Simulation summary

RhBO3 [P63/m] by DD-r2SCANH with spin-orbit coupling => excess of the least direct gap over the band gap by DD-r2SCANH 0.03 eV
LiYS2 [I41/amd] by r2SCAN meta-GGA => density-of-states mass of the electrons 0.57 mₑ, electron mass in the lightest direction 0.33 mₑ, electron mass in the heaviest direction 1.11 mₑ, electrons' distance to the next band at their edge 1.11 eV, density-of-states mass of the holes 1.38 mₑ, hole mass in the lightest direction 0.91 mₑ
demicheleite-(Br) (bismuth thiobromide) by HSE06 hybrid DFT => calculated band gap 2.67 eV [experimental value: band gap = 1.88 eV (SbSI type)]
hexagonal baria (BaO) [P63/mmc, no. 194] by PBEsol, harmonic => lowest optical phonon at Γ (negative if imaginary) by PBEsol 76 cm⁻¹, highest phonon at Γ without the LO shift by PBEsol 253 cm⁻¹, lowest phonon among the waves that double the cell (negative if imaginary) by PBEsol 34 cm⁻¹, most imaginary phonon (negative, or 0 if there is none) by PBEsol 0 cm⁻¹, top of the phonon spectrum by PBEsol 418 cm⁻¹, mean phonon frequency by PBEsol 173 cm⁻¹ [experimental value: BaO (Fm-3m): highest zone-centre phonon = 146 cm⁻¹ (infrared TO mode)]